First-principles data

Q: What does r2SCAN-L give for face-centered cubic Rh (-1% [110] uniaxial strain)?
A: The computed bandgap energy is 0.00 eV.
Measurements on unstrained Rh (Fm-3m) find a band gap of 0 eV (a metal, no gap).

Q: What does r2SCAN+D3(BJ) give for hcp Ar in P63/mmc (at 1 GPa)?
A: The electron effective mass is 0.52 m₀.
In experiments on Ar (solid, Fm-3m) at ambient pressure, the electron mass is 0.5 m_e (from Wannier series of Xe impurity, impurity exciton spectra).

Q: What does DFT-LDA give for In2Mg2S3Te2 in P-3m1, trigonal?
A: The volume is 25.3 Å3/atom.

Q: What does DFT-LDA give for RuCoAl in Cmcm?
A: The magnetic moment is 0.56 μB per atom.

Q: What does PET-MAD-S 1.6 (machine-learned potential) give for AlZn2Zr5 in I4/mmm, tetragonal?
A: The c44 is 57.59 GPa, the Voigt-Reuss-Hill Poisson ratio ν_VRH is 0.295, the polycrystalline longitudinal sound velocity is 4.534 km s⁻¹, the v_t (polycrystal) is 2.443 km s⁻¹ and the Θ_D (elastic) is 300.8 K.

Task: estimate the PET-MAD-S 1.6 (machine-learned potential) result for Rb2BaCd2S4 in C2/m.
Answer: compression modulus 17 GPa

Q: What does hybrid DFT (HSE06) give for CuCo6Ti5 in Immm, orthorhombic (+1.5% [001] uniaxial strain)?
A: The volume is 12.4 Å3/atom.

Task: estimate the r2SCAN+D3(BJ) result for ReV2S6 in Cm, monoclinic.
Answer: mean distance between the vanadium site and the 6 closest atoms 2.335 angstrom